Calculated properties

tetragonal Hg5Se4Te (space group #119) by HSE06 -> calculated VBM–CBM gap 0.00 eV
quartz-type GeO2, (0001) surface, slab thickness = 13.3 Å by PBEsol -> calculated VBM–CBM gap 3.28 eV [expt.: bulk GeO2 (hexagonal, quartz type, P3121): band gap = 6.6 eV]
ZrGa2-type TiAl2 by PBEsol -> calculated VBM–CBM gap 0.00 eV
trigonal tin carbide SnC (space group #156) by r2SCAN -> calculated VBM–CBM gap 0.00 eV
trigonal cadmium indium oxide Cd2In2O5 (space group #164), 2D form, 2-layer-thick film by HSE06@PBE -> calculated VBM–CBM gap 1.79 eV
trigonal gallium aluminum arsenide Ga2AlAs3 (space group #156), (11-20) surface, slab thickness = 6.0 Å by HSE06@PBE -> calculated VBM–CBM gap 0.94 eV
monoclinic BiSbSeTe2 (space group #10), 2D form, 3-layer-thick film by HSE03 -> calculated VBM–CBM gap 0.60 eV
W2S3Se (space group Cm), sheet, 2 layers by HSE06@PBE -> calculated VBM–CBM gap 1.73 eV
rhombohedral Al4P3As (space group #160) by PBEsol -> calculated VBM–CBM gap 1.21 eV
monoclinic hafnium zirconium sulfide Hf2ZrS6 (space group #12), 2D form, 2-layer-thick film by HSE06@PBE -> calculated VBM–CBM gap 2.00 eV
Bi3SbS3Te3 (space group Pm) by PBE+D3 -> calculated VBM–CBM gap 0.35 eV
chalcopyrite CuInSe2 (space group #122), (110) surface, slab thickness = 8.2 Å by HSEsol -> calculated VBM–CBM gap 1.53 eV [expt.: bulk CuInSe2 (chalcopyrite, I-42d): band gap = 1.02 eV]
orthorhombic titanium vanadium germanide TiVGe2 (space group #44), (100) surface, slab thickness = 6.4 Å by PBE -> calculated VBM–CBM gap 0.00 eV
orthorhombic intermetallic InGa3 (space group #47) by PBEsol -> calculated VBM–CBM gap 0.00 eV
rhombohedral potassium mercury phosphide K4HgP2 (space group #166), (11-20) surface, slab thickness = 8.4 Å by r2SCAN -> calculated VBM–CBM gap 0.69 eV
monoclinic gallium aluminum phosphide Ga5AlP6 (space group #8), (010) surface, slab thickness = 11.5 Å by PBEsol -> calculated VBM–CBM gap 0.99 eV
tetragonal ZrGeO4 (space group #88), (001) surface, slab thickness = 7.9 Å by HSE06@PBE -> calculated VBM–CBM gap 5.70 eV
hafnium sulfide HfS3, 2D form by HSE03 -> calculated VBM–CBM gap 1.72 eV
monoclinic GeSi2 (space group #15), (001) surface, slab thickness 16.2 Å, H-passivated by BLYP -> calculated VBM–CBM gap 0.77 eV
zinc-blende CdSe (space group F-43m) by RPBE -> calculated VBM–CBM gap 0.78 eV [expt.: band gap = 1.7 eV (zincblende, 300 K)]
monoclinic SnSi3O8 (space group #3) by HSE06@PBE -> calculated VBM–CBM gap 5.84 eV
SiGe (space group Imm2) by PBE -> calculated VBM–CBM gap 0.00 eV [expt.: Si0.5Ge0.5 (alloy, amorphous): optical gap = 1.43 eV (film, hydrogenated a-Si,Ge:H, about 50 at.% Ge, magnetron sputtered, Tauc plot)]
antiferrodistortive SrTiO3, (100) surface, slab thickness = 8.2 Å by PBE (remark: doubtful: the cells may differ in a second way, such as a distortion that only some of them made, so their differences needn't come from the stated change) -> calculated VBM–CBM gap 2.47 eV [expt.: bulk SrTiO3 (perovskite, I4/mcm): band gap = 3.22 eV (single crystal, 8 K, photoluminescence)]
orthorhombic In3PAs2 (space group #44), (100) surface, slab thickness = 4.3 Å by HSE06 -> calculated VBM–CBM gap 2.25 eV [expt.: bulk In3PAs2 (alloy, F-43m): band gap = 0.7 eV (0 K, transmission edge and photoluminescence)]
tetragonal Pb4TeSSe2 (space group #139) by PBEsol -> calculated VBM–CBM gap 0.00 eV
Zn6P3ICl2, 2D form by PBE -> calculated VBM–CBM gap 0.46 eV
orthorhombic perovskite BaZrS3, (001) surface, slab thickness = 6.9 Å by PBEsol -> calculated VBM–CBM gap 1.61 eV [expt.: bulk BaZrS3 (distorted perovskite, Pnma): band gap = 1.81 eV (ceramic, 300 K, photoluminescence)]
orthorhombic copper tantalum sulfide CuTaS3 (space group #62), (001) surface, slab thickness = 17.5 Å by HSE06 -> calculated VBM–CBM gap 1.21 eV [expt.: CuTaS3 (Pnma): optical gap = 1.0 eV (roughly, at an unstated temperature, by diffuse reflectance, on a powder)]
TiPtSe2Te2 (space group Cm), sheet, 3 layers by LDA -> calculated VBM–CBM gap 0.00 eV
trigonal In3AlGa2P3As3 (space group #157), (10-10) surface, slab thickness = 6.2 Å by PBEsol -> calculated VBM–CBM gap 0.87 eV
monoclinic Li2H4O2BrCl (space group #11) by HSE06@PBE -> calculated VBM–CBM gap 6.42 eV
SnPtSeS3, 2D form by WC -> calculated VBM–CBM gap 1.22 eV